DFT results

As measured, unstrained Li2O (antifluorite, Fm-3m) has a highest zone-centre phonon of 520 cm⁻¹ (powder, Raman spectroscopy). At the PET-OMAD-S (machine-learned potential) level, lithium oxide [#225] (+4.5% uniaxial deformation along [001]) (remark: without LO-TO splitting) shows a highest zone-center phonon of 538 cm-1.